Simulation summary

When BaCuGa$_2$ (R$\bar{3}$m) is calculated with PET-OMat-S (machine-learned potential), the lowest optical phonon at the zone centre (negative if imaginary) is 66.01 cm⁻¹.

We ran r²SCAN on Sc$_3$RhGa$_2$ (P4/mmm) and found that its density of states within about 0.2 eV of the Fermi level is 0.436 states/eV per atom, its Drude plasma energy (mean over directions) is 3.980 eV, its Drude plasma energy (in the basal plane) is 4.169 eV, its Drude plasma energy (along c) is 3.574 eV, its resistivity times mean free path, ρλ (mean over directions) is 16.30 10⁻¹⁶ Ω m² and its resistivity times mean free path, ρλ (in the basal plane) is 14.59 10⁻¹⁶ Ω m².

We ran HSE06 on SrPd$_2$Sb (R$\bar{3}$m) (remark: without LO-TO splitting) and found that its top optical phonon is 179 cm⁻¹.

We ran r²SCAN on Nb$_3$C$_2$ (R3m) and found that its volume is 13.1 Å³ per atom.

When HgHBr (P1) is calculated with DD-r2SCANH, the theoretical band gap is 3.71 eV.

When CuV$_2$O$_4$ (Fd$\bar{3}$m) is calculated with PBEsol (remark: not the ground state), the energy of formation is -1.93 eV per atom.

We ran PBEsol on Ti$_3$Ta$_3$Al$_2$C$_4$ (P$\bar{3}$m1) and found that its density of states within about 0.4 eV of the Fermi level is 0.303 states/eV per atom, its shear modulus (Hill average) is 148.9 GPa, its Young's modulus (Hill average) is 357.2 GPa, its elastic constant C11 is 412.4 GPa, its elastic constant C12 is 98.64 GPa and its elastic constant C13 is 105.2 GPa.

When Cd2Hg2ZnSe5 (Imm2) is calculated with PBEsol, the volume is 27.2 Å³ per atom.

We ran PBEsol on MgP$_4$ (magnesium tetraphosphide) (P2$_1$/c) and found that its volume is 19.3 Å³ per atom. When it is measured, the volume is 19.46 Å³/atom (diffraction).

When SnSiGe$_3$O$_9$ (C2) is calculated with PBEsol (remark: doubtful: the cell and its end members may not have kept one structure), the energy of mixing from SnGe4O9 and SnSi4O9 in the C2 structure is 23.52 meV/atom.

When CuGaS2 (I-42d) (on the lattice of CuInS2) is calculated with HSE06, the theoretical band gap is 1.56 eV. Experimentally, unstrained CuGaS2 (I-42d) has a band gap of 2.4 eV.

When TaRhNiCu (I$\bar{4}$m2) is calculated with r²SCAN, the lattice constant a is 3.812 Å, the lattice constant c is 7.296 Å, the density is 12.72 g/cm³ and the mean distance to the nearest neighbour is 2.638 Å.

When Y$_2$CS (R$\bar{3}$m) is calculated with vdW-DF3-opt1, the density of states within about 0.4 eV of the Fermi level is 0.192 states/eV per atom.

When body-centered cubic vanadium metal ([111] axis strained uniaxially by -0.75%) is calculated with LDA (remark: doubtful: the average over energy may be far from the value at the Fermi level itself, and can even change the other way), the density of states within about 0.2 eV of the Fermi level is 1.797 states/eV per atom.

When Ca$_2$LaAlO (P4/mmm) is calculated with r²SCAN, the volume is 23.6 Å³ per atom.

When wurtzite aluminium nitride (P6$_3$mc) (biaxially strained by -0.8% in the (11$\bar{2}$0) plane) is calculated with PBEsol, the volume is 10.4 Å³ per atom. As measured, unstrained AlN (P63mc) has a volume of 10.43 Å³/atom (diffraction).

When LaY$_2$NC$_2$ (P$\bar{3}$m1) is calculated with AM05, the density of states within about 0.2 eV of the Fermi level is 1.069 states/eV per atom.

We ran r²SCAN on Sr$_3$PbTe$_4$ (Pmmm) and found that its volume is 37.1 Å³ per atom.

When LaAgN (P4/nmm) is calculated with PBEsol, the energy of formation is -0.85 eV per atom.

When Ba$_2$RuZnO$_6$ (Fm$\bar{3}$m) is calculated with r²SCAN (remark: not the ground state), the energy of formation is -2.07 eV per atom.

When anatase titanium(IV) oxide (I4$_1$/amd) is calculated with PBEsol (remark: without LO-TO splitting), the top optical phonon is 618 cm⁻¹. Experimentally, it has a highest zone-centre phonon of 639 cm⁻¹ (anatase, powder, Raman).

When HfZrSi (P4/nmm) is calculated with r²SCAN, the lowest optical phonon at the zone centre (negative if imaginary) is 97.30 cm⁻¹.

We ran LMBJ on Li$_2$HgSiSe$_2$Te$_2$ (Fmm2) and found that its theoretical band gap is 1.22 eV.

We ran r²SCAN on ScSn$_3$C$_3$N (Pm) and found that its volume is 15.8 Å³ per atom.

We ran r²SCAN on Hf3RuCN3 (Pm-3m) (remark: without LO-TO splitting) and found that its top optical phonon is 611 cm⁻¹.

We ran HSEsol on ScMo$_5$ (C2/m) and found that its density of states within about 0.2 eV of the Fermi level is 0.535 states/eV per atom.

When ordered Cd$_{0.5}$Zn$_{0.5}$O (I$\bar{4}$2d) is calculated with LDA (remark: doubtful: the gap is so narrow that the bands may be crossed or inverted), the theoretical smallest direct gap is 0.034 eV.

When Cu$_2$FeBr$_4$ (I$\bar{4}$2m) is calculated with HSE06, the theoretical band gap is 2.77 eV.

We ran PBEsol on Ti$_4$TaV$_3$Mn$_2$ (Amm2) ([100] axis strained uniaxially by +3%) and found that its lowest optical phonon at the zone centre (negative if imaginary) is 60.84 cm⁻¹.

When MgSn$_2$As$_2$ (Cmc2$_1$) is calculated with MACE-MPA-0 (machine-learned potential), the volume is 25.7 Å³ per atom.

When Y$_3$Ru$_2$Au (P4/mmm) is calculated with PET-OMat-S (machine-learned potential) (remark: without LO-TO splitting), the top optical phonon is 199 cm⁻¹.

We ran rVV10 on BaSe$_2$O$_6$ (R3) and found that its density is 3.012 g/cm³, its mean distance to the nearest neighbour is 1.784 Å, its lattice constant a is 6.462 Å, its lattice constant c is 17.89 Å and its mean distance from Se to its 3 nearest neighbours is 1.670 Å.